Computed values

formula; space group; method; atomic volume [Å³ per atom]; observed
ZrCo3B2; P6/mmm; PBE; 10; volume = 10.39 Å³/atom (diffraction)
PbSnO₂; No. 99; LDA; 18; -